{"compound": "IrRh3", "system": "(111)-cut slab, approximately 11 Å thick, with Sb on the outermost Ir sites", "method": "HSE06 hybrid DFT", "calculated VBM–CBM gap [eV]": 0.00}
{"compound": "Hf2NbAl", "space_group": "Cmcm", "method": "HSEsol", "calculated VBM–CBM gap [eV]": 0.00}
{"compound": "YSc2Ni3", "space_group": "P4/mmm", "method": "HSE06 hybrid DFT", "calculated VBM–CBM gap [eV]": 0.00}
{"compound": "Ti2As", "space_group": "Pnma", "method": "optB88-vdW", "calculated VBM–CBM gap [eV]": 0.00}
{"compound": "B5P2AsSb2", "space_group": "C2", "method": "r2SCAN meta-GGA", "calculated VBM–CBM gap [eV]": 1.23}
{"compound": "Fe5Ir", "space_group": "Cmmm", "method": "HSE06 hybrid DFT", "calculated VBM–CBM gap [eV]": 0.00}
{"compound": "CoCl3", "space_group": "R-3", "system": "2D sheet, 3-layer", "method": "rev-vdW-DF2", "calculated VBM–CBM gap [eV]": 1.09}
{"compound": "Y4ZnGa3", "space_group": "Imm2", "system": "(010) surface, 10.7 Å film", "method": "HSE06 hybrid DFT", "calculated VBM–CBM gap [eV]": 0.00}
{"compound": "ScNi", "space_group": "Pm-3m", "system": "(110) face, 13.3 Å thick layer", "method": "DFT-LDA", "calculated VBM–CBM gap [eV]": 0.00}
{"compound": "La5GaSe4", "space_group": "I4/m", "system": "(100) surface, 4.8 Å film", "method": "r2SCAN meta-GGA", "calculated VBM–CBM gap [eV]": 0.00}
{"compound": "Cu2ZnBr4", "space_group": "I-42m", "system": "(101) face, 5.0 Å thick layer", "method": "DFT-LDA", "calculated VBM–CBM gap [eV]": 2.38}
{"compound": "Au8Sn", "space_group": "I4/mmm", "system": "(110) face, 12.5 Å thick layer", "method": "TASK", "calculated VBM–CBM gap [eV]": 0.00}
{"compound": "VSn2S6", "space_group": "R-3", "system": "2D sheet, thickness 1 layer", "method": "optB86b-vdW", "calculated VBM–CBM gap [eV]": 0.00}
{"compound": "Ba2Zn", "space_group": "I4/mmm", "system": "(110) face, 14.3 Å thick layer", "method": "DFT-LDA", "calculated VBM–CBM gap [eV]": 0.00}
{"compound": "CaSiN2", "space_group": "I-42d", "system": "(110) surface, 3.7 Å film", "method": "HSEsol", "calculated VBM–CBM gap [eV]": 3.23, "lab value": "bulk CaSiN2 (orthorhombic, Pbca): optical gap = 4.16 eV (powder, diffuse reflection spectrum)"}
{"compound": "CoGe", "space_group": "Pnma", "system": "(001) face, 9.1 Å thick layer", "method": "DFT-LDA", "calculated VBM–CBM gap [eV]": 0.00, "lab value": "bulk CoGe (P213): band gap = 0 eV (metallic, no gap)"}
{"compound": "Ti3Ir2NiGa3", "space_group": "P-62m", "method": "MVS", "calculated VBM–CBM gap [eV]": 0.00}
{"compound": "MgCd3ZnS3Se2", "space_group": "Cm", "method": "sX-LDA", "calculated VBM–CBM gap [eV]": 1.88}
{"compound": "Rb2HOCl", "space_group": "P2_1/m", "system": "(010) face, 8.8 Å thick layer", "method": "HSE12s", "calculated VBM–CBM gap [eV]": 4.88}
{"compound": "Sb2SSeI2", "space_group": "Pm", "system": "2D sheet, 2-layer", "method": "HISS+SOC", "calculated VBM–CBM gap [eV]": 1.52}
{"compound": "Ir2CoZn", "space_group": "R3m", "system": "(11-20) face, 5.4 Å thick layer", "method": "r2SCAN meta-GGA", "calculated VBM–CBM gap [eV]": 0.00}
{"compound": "Ta2W3Mo2", "system": "(10-11)-cut slab, film thickness ~11 Å, plane indexed on the ordered lattice", "method": "DFT-LDA", "calculated VBM–CBM gap [eV]": 0.00}
{"compound": "MgBe2P2", "space_group": "P-3m1", "system": "(11-20) surface, 12.7 Å film", "method": "DFT (PBEsol)", "calculated VBM–CBM gap [eV]": 0.72}
{"compound": "Sr2Ag2In", "system": "(101)-cut slab, approximately 9 Å thick, indexed in the ordered unit cell, with Na on the outermost Sr sites", "method": "DFT (PBEsol)", "calculated VBM–CBM gap [eV]": 0.00}